Compound & Space group & Case & Method & Result & experiment \\
\hline
Li-Pt-Pd compound LiPtPd2 & P4/mmm, no. 123 & keeping the MgPtPd2 lattice & DFT (PBEsol) & Debye temperature ΘD from the average sound velocity 281.1 K & - \\
Nb-Mo-Ru compound Nb2MoRu & P4/mmm, no. 123 & - & DFT (PBEsol) & volume per atom 16 Å³/atom & - \\
TiTa2NiSi4 (titanium tantalum nickel silicide) & Pmm2, no. 25 & - & DFT (PBEsol) & Debye temperature ΘD from the average sound velocity 352.8 K & - \\
Ag2SiTe3 & Imm2 & -1.5% uniaxial strain along [100] & hybrid DFT (HSE06) & calculated E_gap 0.0 eV & - \\
Cs3BiO4 & Imm2 & - & B1WC & calculated E_gap 3.6 eV & - \\
ZnSe (zinc selenide) & P63mc, no. 186 & keeping the ZnS lattice & DFT (PBEsol) & orientationally averaged effective hole mass (harmonic average) 0.276 m₀ & unstrained ZnSe (zincblende, F-43m): hole mass = 0.6 m_e \\
C2H4P4 & Cc, no. 9 & - & r2SCAN+D3(BJ) & calculated E_gap 2.3 eV & - \\
Li2MgI4 & P-1 & - & PET-MAD-S 1.6 (machine-learned potential) & volume per atom 30 Å³/atom & - \\
Al4B3Sb3As4 & R3m & - & PET-MAD-S 1.6 (machine-learned potential) & volume per atom 21 Å³/atom & - \\
M'-LuTaO4 & P2/c, no. 13 & -2% biaxial strain parallel to (100) & DFT (PBEsol) & volume per atom 11 Å³/atom & unstrained LuTaO4 (P2/c): volume = 11.92 Å³/atom (diffraction) \\
FeAlSn & I4mm & on the lattice of FeAlGe & r2SCAN+SOC & net magnetic moment μ 0.3 μ_B/atom & - \\
TiSi & Cmmm & +1.5% uniaxial strain along [001], other dimensions held & MACE-MPA-0 (machine-learned potential) & total energy per atom referenced to zero strain 2.494 meV per atom; tension-positive uniaxial stress 3.628 GPa & - \\